| compound | space group | system | theory | computed smallest direct gap [eV] | expt. |
|---|---|---|---|---|---|
| rhombohedral Sb2Te3 (antimony telluride) | R-3m, rhombohedral | two-dimensional structure, 2 ML | PBE+D3 | 0.420 | - |
| hexagonal CaLiAs | P-62m, hexagonal | (10-10)-oriented surface, film 6.2 angstroms in thickness | HSE06@PBE | 1.061 | - |
| CdHgZn3S5 | R3m | (11-20) surface, 3.9 Å film | DFT (PBE) | 2.708 | - |
| monoclinic ordered WSe1.5S0.5 | Cm, monoclinic | two-dimensional structure, 2 ML | DFT (LDA) | 1.332 | - |
| monoclinic ordered Ge0.4Si0.6 | C2/m, monoclinic | (001)-oriented surface, slab thickness 10.6 Å, H-passivated | DFT (r2SCAN) | 1.516 | - |
| zincblende gallium arsenide | - | (110)-oriented surface, film 8.2 angstroms in thickness | HSE06@PBE | 1.780 | bulk GaAs (sphalerite, F-43m): band gap 1.43 eV (at Γ) |
| tetragonal hafnium oxide | - | - | HSE06@PBE | 6.625 | HfO2 (phase not stated): smallest direct gap 5.9 eV |
| rhombohedral Y2O3 (yttrium oxide) | R-3c, rhombohedral | (0001)-oriented surface, film 10.1 angstroms in thickness | DFT (LDA) | 3.077 | bulk Y2O3 (Ia-3): band gap 5.7 eV |
| tetragonal Hf2N2O | I4/mmm, tetragonal | (101)-oriented surface, film 11.2 angstroms in thickness | HSE06@PBE | 3.972 | - |
| monoclinic ZnSnO3 (zinc metastannate) | C2/m, monoclinic | (001)-oriented surface, film 17.4 angstroms in thickness | DFT (LDA) | 1.474 | bulk ZnSnO3 (R-3): optical gap 3.7 eV (at an unstated temperature, by optical absorption) |
| alpha-cristobalite germanium dioxide | P41212, tetragonal | (001)-oriented surface, film 11.0 angstroms in thickness | DFT (PBEsol) | 2.037 | bulk GeO2 (rutile, P42/mnm): band gap 4.68 eV (10 K, optical absorption) |
| trigonal ordered ZnSe0.5Te0.5 | P3m1, trigonal | (11-20)-oriented surface, film 6.3 angstroms in thickness | PBEsol+D3(BJ) | 2.106 | bulk ZnSe0.5Te0.5 (alloy, F-43m): band gap 2.12 eV |
| rhombohedral Cs4CdAsP | R3m, rhombohedral | (11-20)-oriented surface, film 9.3 angstroms in thickness | HSE06@PBE | 0.940 | - |
| alpha-PtO2 | P-3m1 | sheet, 1 layer | HSE03 | 3.603 | - |
| monoclinic ordered Zr0.5Ti0.5O2 | C2/m, monoclinic | (100)-oriented surface, film 10.1 angstroms in thickness | hybrid DFT (HSE06) | 3.596 | bulk Zr0.5Ti0.5O2 (alloy, Pbcn): band gap 3.65 eV (diffuse reflectance at room temperature) |
| Rh2O3(II)-type indium oxide | - | (010)-oriented surface, film 11.0 angstroms in thickness | DFT (PBEsol) | 0.353 | bulk In2O3 (bixbyite, Ia-3): optical gap 3.71 eV |
| orthorhombic Ta2O5 (tantalum pentoxide) | Pmmn, orthorhombic | - | DFT (PBEsol) | 2.857 | Ta2O5 (Amm2): band gap 4.0 eV (powder, diffuse reflectance) |
| trigonal ordered Ga0.5Al0.5N | P3m1, trigonal | (11-20)-oriented surface, film 6.3 angstroms in thickness | DFT (LDA) | 2.149 | - |
| rhombohedral InAlO3 | R3m, rhombohedral | (11-20)-oriented surface, film 8.2 angstroms in thickness | HSEsol | 2.872 | - |
| ZnCl2 | I-42d | (110) surface, 7.8 Å film | DFT (PBEsol) | 3.819 | - |
| cubic cadmium telluride | - | (110)-oriented surface, film 4.7 angstroms in thickness | RPBE+D3 | 2.238 | bulk CdTe (F-43m): band gap 1.45 eV (298 K) |
| orthorhombic Ga2AlAsSb2 | Imm2, orthorhombic | (010)-oriented surface, film 8.6 angstroms in thickness | HSE06@PBE | 1.421 | - |
| trigonal ordered CdSe0.5Te0.5 | P3m1, trigonal | (11-20)-oriented surface, film 9.1 angstroms in thickness | revPBE | 1.549 | - |
| ferroelectric lithium niobate | - | - | HSE06@PBE | 5.482 | smallest direct gap 3.8 eV (single crystal, optical absorption) |